Calculated properties

DFT (PBEsol) predicts that LaWB4 [Cmmm] has a calculated bandgap energy of 0.0 eV. HSE06 hybrid DFT gives HfPtSSe3 [Pm] a calculated bandgap energy of 0.4 eV. DFT-LDA predicts that α-quartz GeO2(0001) (slab thickness = 7.5 Å) has a calculated bandgap energy of 2.9 eV. As measured, bulk GeO2 (hexagonal, quartz type, P3121) has a band gap of 6.6 eV. PBE0@PBE gives K6NbSbSe8 [R3] a calculated bandgap energy of 3.1 eV. DFT (PBE) gives MoRh(11-20) [P-6m2] (slab thickness = 4.1 Å) a calculated bandgap energy of 0.0 eV. Measurements on bulk MoRh (phase not stated) find a band gap of 0 eV (a metal, no gap). DFT (PBEsol) predicts that Hf2NbN3 [Cmcm] has a calculated bandgap energy of 0.0 eV. HSE06 hybrid DFT gives a two-dimensional structure of NbSnS4 a calculated bandgap energy of 0.0 eV. B3LYP gives KNaSe [F-43m] a calculated bandgap energy of 3.3 eV. HSE06+D3(BJ) predicts that ordered Al0.75In0.25Sb0.75As0.25 [R3m] has a calculated bandgap energy of 1.1 eV. r2SCAN+rVV10 predicts that MnFePBr [Pmm2] has a calculated bandgap energy of 0.0 eV. optB88-vdW predicts that a two-dimensional structure of Hf3SSe5 [R3] (2L) has a calculated bandgap energy of 0.7 eV. vdW-DF-cx gives a two-dimensional structure of ordered SnS0.5Se0.5 [P21/m] (2L) a calculated bandgap energy of 0.8 eV. HSE06@PBE predicts that ordered In0.5Ga0.5Se [P-3m1] has a calculated bandgap energy of 1.1 eV. HSE06 hybrid DFT predicts that c-Si(110) (5.8 Å layer with hydrogen surface passivation) has a calculated bandgap energy of 2.2 eV. When bulk Si (adamantine, Fd-3m) is measured, the band gap is 1.12 eV (300 K). HSE06@PBE predicts that ordered Mg0.25Zn0.75O(11-20) [P3m1] (slab thickness = 4.9 Å) has a calculated bandgap energy of 3.6 eV. In experiments on Mg0.25Zn0.75O (alloy, P63mc), the band gap is 3.83 eV (film, optical absorption). DFT (PBEsol) gives ScNbO4(100) [Pmn21] (slab thickness = 8.5 Å) a calculated bandgap energy of 2.5 eV. In the lab, bulk ScNbO4 (monoclinic wolframite-type, P2/c) shows a band gap of 4.8 eV (powder, UV-vis diffuse reflectance).